First-principles data

1. Na4SiSe3S (P21): DFT (PBE) incompressibility 14 GPa
2. GdSb (#225): DFT (r2SCAN) incompressibility 61 GPa
3. ScRu2Pd2Al3 (P-4m2): DFT (r2SCAN) incompressibility 181 GPa
4. Rb4Cu4Br8Cl3 (#123), non-spin-polarized: r2SCAN+rVV10 incompressibility 35 GPa
5. LaAgAu (#62): DFT (r2SCAN) incompressibility 73 GPa
6. GdMg2Ag (#225): DFT (r2SCAN) incompressibility 50 GPa
7. L12 Cu3Au (#221): DFT (PBE) incompressibility 142 GPa; vs lab value: bulk modulus 152 GPa
8. Sc3Ni4Si4 (Immm): DFT (r2SCAN) incompressibility 151 GPa
9. GdMg (#123): DFT (r2SCAN) incompressibility 41 GPa
10. AcAuSn (#186): r2SCAN+rVV10 incompressibility 73 GPa
11. LaSbO4 (#13): DFT (r2SCAN) incompressibility 130 GPa
12. Rb3AuHg2Pb2 (#12): r2SCAN+rVV10 incompressibility 17 GPa
13. Cs3Mg2HgBi3 (Pmmn): r2SCAN+rVV10 incompressibility 19 GPa
14. Au3Zn (#140): DFT (r2SCAN) incompressibility 138 GPa
15. CrB-type ThCo: DFT (r2SCAN) incompressibility 104 GPa
16. Dy3Mg13 (Im-3m): DFT (PBE) incompressibility 38 GPa
17. TlLuTe2 (#166): r2SCAN+rVV10 incompressibility 38 GPa
18. TiVB4 (Immm): DFT (r2SCAN) incompressibility 277 GPa
19. CoGa3 (P42/mnm): DFT (r2SCAN) incompressibility 113 GPa
20. TaW5BeGe (#25): DFT (r2SCAN) incompressibility 263 GPa